{"compound": "PbAuNi2", "space_group": "Fm-3m, no. 225", "method": "DFT-LDA", "average volume per atom [Å^3/atom]": 14.5}
{"compound": "Ge5C", "space_group": "P-3m1, no. 164", "method": "GGA-PBEsol", "average volume per atom [Å^3/atom]": 19.0}
{"compound": "NbTaCa4N6", "space_group": "C2, no. 5", "method": "GGA-PBEsol", "average volume per atom [Å^3/atom]": 12.6}
{"compound": "LaSiAl", "space_group": "P63/mmc, no. 194", "method": "GGA-PBEsol", "average volume per atom [Å^3/atom]": 22.3}
{"compound": "ordered Sc0.5In0.5N", "space_group": "R3m, no. 160", "system": "(0001) in-plane biaxial strain of -1%", "method": "r²SCAN", "average volume per atom [Å^3/atom]": 14.9}
{"compound": "Zr3Y", "space_group": "P4/mmm, no. 123", "method": "GGA-PBEsol", "average volume per atom [Å^3/atom]": 24.1}
{"compound": "MgAl2Se4", "space_group": "I-4", "method": "HSE", "average volume per atom [Å^3/atom]": 25.6}
{"compound": "In3AuCo", "space_group": "P3m1, no. 156", "method": "r²SCAN", "average volume per atom [Å^3/atom]": 19.5}
{"compound": "AlZn2Au3", "space_group": "Cmmm, no. 65", "system": "external pressure of 5 GPa", "method": "r2SCAN+SOC", "average volume per atom [Å^3/atom]": 15.1}
{"compound": "K2SnSTe2", "space_group": "P3m1", "method": "SG4", "average volume per atom [Å^3/atom]": 31.5}
{"compound": "AlPSiS", "space_group": "P3m1", "method": "r2SCAN+D3(BJ)", "average volume per atom [Å^3/atom]": 21.2}
{"compound": "monoclinic Sc2O3", "system": "[001] axis strained uniaxially by -1.5%", "method": "r²SCAN", "average volume per atom [Å^3/atom]": 11.0, "measured": "unstrained Sc2O3 (Ia-3): volume 11.89 Å³/atom (296 K, diffraction)"}
{"compound": "InGa4Sb5", "space_group": "R3m", "system": "-1.2% biaxial strain in the (0001) plane", "method": "PBE0", "average volume per atom [Å^3/atom]": 29.5}
{"compound": "alpha′-FeCo", "system": "(111) in-plane biaxial strain of -3%", "method": "GGA-PBEsol", "average volume per atom [Å^3/atom]": 10.6, "measured": "unstrained FeCo (Pm-3m): volume 11.66 Å³/atom (diffraction)"}
{"compound": "YCsTe2", "space_group": "P63/mmc, no. 194", "method": "PET-MAD-S 1.6 (machine-learned potential)", "average volume per atom [Å^3/atom]": 39.5}
{"compound": "Sn2InTi6", "space_group": "P-62m, no. 189", "method": "DFT-LDA", "average volume per atom [Å^3/atom]": 18.0}